First-principles data

LiTe<sub>2</sub> (I4/mmm) / r²SCAN+rVV10 / cell volume per atom 28 A^3/atom
Zn<sub>2</sub>SbBF<sub>4</sub> (Pna2<sub>1</sub>) / r²SCAN+rVV10 / cell volume per atom 18 A^3/atom
CsZnSiTe<sub>3</sub> (C2/m) / GGA-PBEsol / cell volume per atom 33 A^3/atom
Hf<sub>2</sub>Bi (I4/mmm) / rev-vdW-DF2 / cell volume per atom 23 A^3/atom
Pb2VO2(SeO3)2Cl (P21) / r²SCAN / cell volume per atom 16 A^3/atom; vs expt.: volume = 15.75 Å³/atom (293 K, diffraction)
RhSCl (Pmmn) / r²SCAN+rVV10 / cell volume per atom 20 A^3/atom
Pt<sub>2</sub>Cu<sub>2</sub>BeSi (P4/mmm) / r²SCAN / cell volume per atom 12 A^3/atom
Li2GeWO6 (R3) / r²SCAN+rVV10 / cell volume per atom 10 A^3/atom